{"formula": "trigonal SiH", "sg": "P3̄m1", "case": "(0001)-plane biaxial strain: -1%", "xc": "rev-vdW-DF2", "remark": "doubtful", "reciprocal of the direction-averaged inverse hole effective mass [m0]": 0.288}
{"formula": "orthorhombic ordered CdS₀.₂₅Se₀.₅Te₀.₂₅", "sg": "Pmm2", "xc": "LDA", "remark": "doubtful: it includes the strain energy of another functional's geometry", "formation energy per atom [eV/atom]": -0.4}
{"formula": "chalcopyrite AgAlSe₂", "sg": "I4̄2d", "measured": "volume = 23.83 Å³/atom (diffraction)", "xc": "PET-MAD-S 1.6 (machine-learned potential)", "volume per atom [Å³/atom]": 25}
{"formula": "tetragonal HfAgGe", "sg": "I4/mmm", "xc": "PBEsol", "volume per atom [Å³/atom]": 18}
{"formula": "monoclinic Mg₄ZnCdO₆", "sg": "Pm", "case": "(001)-plane biaxial strain: +0.5%", "xc": "r²SCAN", "calculated lowest direct band-gap energy E_dir [eV]": 3.165}
{"formula": "tetragonal YTaAg₃Ga₃", "sg": "P4̄m2", "case": "(110)-plane biaxial strain: +0.5%", "xc": "PBE", "remark": "doubtful", "electronic DOS in a window of about ±0.2 eV centered on the Fermi energy [states/eV per atom]": 0.498}
{"formula": "B11 TiAg", "sg": "P4/nmm", "case": "+1.5% [100] uniaxial strain", "xc": "PBEsol", "calculated bandgap energy [eV]": 0.0}
{"formula": "trigonal Ga₃PAs₂", "sg": "P3m1", "case": "ordering with P3m1 symmetry, 33% of pairs unlike", "xc": "GFN1-xTB (tight binding)", "volume per atom [Å³/atom]": 23}
{"formula": "rock-salt TlI", "xc": "r2SCAN+rVV10", "energy per atom referenced to the CsCl-type structure [meV per atom]": 7.77}
{"formula": "trigonal CoIr₂Si₆", "sg": "P3̄m1", "case": "+1% [11̄00] uniaxial strain", "xc": "optB86b-vdW", "electronic DOS in a window of about ±0.2 eV centered on the Fermi energy [states/eV per atom]": 0.329, "strain energy E_s [meV per atom]": 0.538, "uniaxial stress (tension positive) [GPa]": 1.167}
{"formula": "monoclinic ordered PtSi₀.₂₅Ge₀.₇₅", "sg": "Pm", "xc": "PBE", "volume per atom [Å³/atom]": 17}
{"formula": "trigonal ordered Cd₀.₅Zn₀.₅Se₀.₅Te₀.₅", "sg": "P3m1", "xc": "PET-OMat-S (machine-learned potential)", "volume per atom [Å³/atom]": 30}
{"formula": "fcc Ir", "sg": "Fm3̄m", "measured": "bulk modulus = 355 GPa", "xc": "MACE-MPA-0 (machine-learned potential)", "bulk modulus B_0 [GPa]": 447}
{"formula": "tetragonal ordered Ga₀.₅Al₀.₅P", "sg": "P4̄m2", "xc": "PBE+D3(BJ)", "volume per atom [Å³/atom]": 20}
{"formula": "triclinic SbI₃Cl₈", "sg": "P1̄", "xc": "PBE+D3(BJ)", "remark": "doubtful", "electron effective mass m* [m0]": 2.72}
{"formula": "fluorite ThO₂", "measured": "volume = 14.57 Å³/atom (diffraction)", "xc": "PBEsol", "volume per atom [Å³/atom]": 14}
{"formula": "trigonal ordered AlSe₀.₂₅S₀.₇₅", "sg": "P3̄m1", "case": "ordering with P3̄m1 symmetry, 0% of pairs unlike", "xc": "MACE-MPA-0 (machine-learned potential)", "remark": "doubtful: it includes the strain energy of another functional's geometry", "formation energy per atom [eV/atom]": -0.8}
{"formula": "TiWAs2", "sg": "Imm2", "case": "+1% biaxial strain in the (010) plane", "xc": "HSEsol", "calculated bandgap energy [eV]": 0.0}
{"formula": "orthorhombic ordered Sn₀.₅Ge₀.₅O₂", "sg": "Cmmm", "xc": "PBEsol", "lattice constant a [Å]": 6.450, "b lattice parameter [Å]": 6.562, "lattice parameter c [Å]": 3.060, "mass per unit volume [g/cm^3]": 6.547, "average distance from each atom to its closest neighbor [Å]": 1.929, "shortest O–neighbor distance in the first coordination shell [Å]": 1.883}
{"formula": "monoclinic ordered Sn₀.₂₅Si₀.₇₅O₂", "sg": "P2/m", "case": "+1.5% [001] uniaxial strain", "xc": "PBEsol", "remark": "without LO-TO splitting", "highest phonon wavenumber at q = 0 (without LO–TO splitting) [1/cm]": 910}
{"formula": "B2 W₀.₅Mo₀.₅", "sg": "Pm3̄m", "case": "-4.5% [111] uniaxial strain", "xc": "PBE", "remark": "without LO-TO splitting", "highest phonon wavenumber at q = 0 (without LO–TO splitting) [1/cm]": 215}
{"formula": "rhombohedral ordered BaS₀.₅Te₀.₅", "sg": "R3̄m", "case": "(0001)-plane biaxial strain: +0.75%", "xc": "PBEsol+D3", "strain energy E_s [meV per atom]": 0.640, "average in-plane stress (tensile positive) [GPa]": 0.416}
{"formula": "trigonal InScO₃", "sg": "P3m1", "case": "(112̄0)-plane biaxial strain: -1.2%", "xc": "PBEsol", "strain energy E_s [meV per atom]": 2.262, "average in-plane stress (tensile positive) [GPa]": -2.444}
{"formula": "trigonal Si₃Ge₂Sn", "sg": "P3m1", "case": "(0001)-plane biaxial strain: +0.5%", "xc": "LDA", "remark": "doubtful: the gap is so narrow that the bands may be crossed or inverted", "calculated bandgap energy [eV]": 0.0}
{"formula": "trigonal WReSTe₃", "sg": "P3m1", "xc": "PBE+D3(BJ)", "formation energy per atom [eV/atom]": -0.1}
{"formula": "trigonal PdNi₃Si₂", "sg": "P3̄m1", "xc": "SevenNet-0 (machine-learned potential)", "lowest ω_opt(Γ) (< 0 if imaginary) [1/cm]": 111.0}
{"formula": "monoclinic ordered Ga₀.₅Al₀.₅Sb", "sg": "Cm", "xc": "PBE", "average distance from the Sb site to its 4 nearest neighbors [Å]": 2.693}
{"formula": "rhombohedral Pb₃Ge₂Te₅", "sg": "R3̄m", "case": "under biaxial strain of +2% in the (101̄0) plane, other dimensions fixed", "xc": "PBEsol", "electron effective mass m* [m0]": 0.11}
{"formula": "L10 NiFe", "sg": "P4/mmm", "case": "-0.75% [001] uniaxial strain", "measured": "unstrained NiFe (P4/mmm): volume = 11.49 Å³/atom (diffraction)", "xc": "PBE", "volume per atom [Å³/atom]": 11}
{"formula": "2H-SiC", "sg": "P63mc", "case": "started as wurtzite", "measured": "SiC (3C, F-43m): smallest direct gap = 6.0 eV (298 K)", "xc": "PBE", "calculated lowest direct band-gap energy E_dir [eV]": 3.909}
{"formula": "α-Bi", "xc": "PBEsol+SOC", "electronic DOS in a window of about ±0.4 eV centered on the Fermi energy [states/eV per atom]": 0.233}
{"formula": "Pt4SSe4Te3", "sg": "Cm", "case": "+1.2% biaxial strain in the (001) plane", "xc": "r2SCAN+D3(BJ)", "electronic DOS in a window of about ±0.4 eV centered on the Fermi energy [states/eV per atom]": 0.250, "strain energy E_s [meV per atom]": 2.118, "average in-plane stress (tensile positive) [GPa]": 1.328}